Computed values

Cr8C7P (space group C2, no. 5)
functional: mBEEF
DOS within ~0.4 eV of E_F: 0.570 states/eV per atom

Ir5InGa4 (space group P4/mmm)
functional: PBEsol
remark: without LO-TO splitting
highest-frequency Γ mode without LO–TO splitting: 260 1/cm

CoCuAl2 (space group Cmme, no. 67)
functional: MACE-MPA-0 (machine-learned potential)
bulk modulus: 153 GPa

WMo2AlN4 (space group P3m1, no. 156), (11-20) face, 5.9 Å film
functional: PBEsol
IP: 4.00 eV

Zr3GeO8 (space group I-42m, no. 121), tellurium-for-zirconium substitution (8-fold site), 1 in 6
functional: SG4
remark: doubtful: this method may have relaxed the cell to another structure than the given one
computed widest DOS gap near the Fermi level E_F: 3.021 eV
computed highest occupied to lowest unoccupied eigenvalue gap: 3.021 eV

Na2SO3 (space group P-3), neutral O vacancy, 36-atom cell, from the pure elements
functional: PBEsol
defect formation energy: 3.98 eV

B31 nickel monosilicide, (0 0 1) face, 13.8 Å film
functional: PBEsol
surface formation energy: 2.12 J/m^2

LaMn3Ge2 (space group P63/mmc), (10-10) surface, 3.5 Å film
functional: r2SCAN
surface formation energy: 1.28 J/m^2

Mg3RhCu2 (space group P-3m1, no. 164), (10-10) face, 7.6 Å film
functional: BEEF-vdW
work function φ: 3.92 eV

YMnSiN, (100)-oriented film, about 7 Å thick (on the ordered crystal's own axes)
functional: PBEsol
lattice parameter a: 3.605 Å
b: 8.397 Å
average nearest-neighbor distance ⟨d_NN⟩: 2.033 Å
thickness between the outermost atoms: 5.824 Å

rhombohedral KNbO3 (space group R3m), Y substituting for Nb, 1 in 7
functional: HSE06
computed widest DOS gap near the Fermi level E_F: 3.285 eV
computed highest occupied to lowest unoccupied eigenvalue gap: 0.000 eV
total magnetization of the cell: 2 Bohr magnetons
maximum local spin moment: 0.323 Bohr magnetons

CaLaPd2As2 (space group P-3m1, no. 164)
functional: r2SCAN
lattice parameter a: 4.311 Å
unit cell dimension c: 8.159 Å
mass density: 6.848 g cm⁻³
average nearest-neighbor distance ⟨d_NN⟩: 2.725 Å
shortest interatomic contact: 2.491 Å

Y2Ni2Te (space group P-6m2, no. 187), (11-20) face, 4.0 Å film
functional: LDA
remark: doubtful: it includes the strain energy of another functional's geometry
surface formation energy: 1.31 J/m^2

BaAg3Te3 (space group R-3, no. 148), iodine-for-tellurium substitution, 1 in 12
functional: r2SCAN+SOC
DOS within ~0.4 eV of E_F: 0.448 states/eV per atom

TaNb2CrN2 (space group P4/nmm, no. 129)
functional: HSE06
DOS within ~0.4 eV of E_F: 0.381 states/eV per atom

kesterite copper zinc germanium sulfide (space group I-4, no. 82), silicon-for-germanium substitution, 1 in 4
functional: optB88-vdW
computed widest DOS gap near the Fermi level E_F: 1.000 eV
computed highest occupied to lowest unoccupied eigenvalue gap: 1.000 eV
measured: undoped Cu2ZnGeS4 (I-4): band gap 2.25 eV (single crystal, spectroscopic ellipsometry at room temperature)

Ta2Nb7 (space group C2/m), W substituting for Nb (site 1 of 4), 1 in 28
functional: r2SCAN
substitution energy E_sub: -0.05 eV

Ir2CoPt (space group P4mm, no. 99), palladium-for-cobalt substitution, 1 in 8
functional: r2SCAN
remark: doubtful: it includes the strain energy of another functional's geometry
substitution energy E_sub: 0.14 eV

D019 Fe3Ga, nickel-for-iron substitution, 1 in 18
functional: PBEsol
substitution energy E_sub: -0.15 eV

Ag2TeI6, Sb substituting for Te in a sheet, 1 in 4
functional: PBEsol
work function φ: 5.71 eV

ScMnRuSi2 (space group I-4m2, no. 119)
functional: r2SCAN
atomic volume: 15.3 Å^3/atom

W2ReMoS6Se2, sheet
functional: HSE06
DOS within ~0.4 eV of E_F: 0.185 states/eV per atom

padmaite (PdBiSe), nickel-for-palladium substitution, 1 in 8
functional: r2SCAN
substitution energy E_sub: 0.52 eV

Hf5Sb3 (space group Fmmm, no. 69), neutral missing hafnium atom (4-fold site), 32-atom cell, Hf-rich
functional: r2SCAN
defect formation energy: 1.00 eV